Calculated properties

| compound | space group | theory | average volume per atom [Å³ per atom] | measured |
|---|---|---|---|---|
| Pb2SrBa2O7 | Cmc21 | r2SCAN | 16.6 | - |
| ScCa2CAs | Pnma | r2SCAN+rVV10 | 21.1 | - |
| CuScSi | P-62m | r2SCAN | 15.4 | - |
| Bi2BaO6 | P-31m | r2SCAN | 17.5 | - |
| NiKF6 | R-3m | r2SCAN+U | 13.2 | - |
| V2CrMgO6 | R3 | r2SCAN | 9.8 | - |
| FeMn3Lu2 | R-3m | r2SCAN | 17.9 | - |
| Ta3CAs | Cmcm | r2SCAN | 14.7 | - |
| Zn3RbSb3 | Fmmm | r2SCAN | 30.6 | - |
| Ti2Fe3SbTe | Fd-3m | PBEsol | 14.8 | - |
| RhLaTe | Pnma | r2SCAN | 24.8 | - |
| CrH2 | Pnma | r2SCAN | 6.8 | - |
| MoScCaO4 | P4122 | r2SCAN+U | 13.5 | - |
| BaSb2O6 | P-31m | r2SCAN+rVV10 | 15.6 | volume 15.59 Å³/atom (294 K, diffraction) |
| MgFeP | P-62m | r2SCAN | 14.1 | - |
| PO2Cl3 | P-1 | r2SCAN+D4 | 22.4 | - |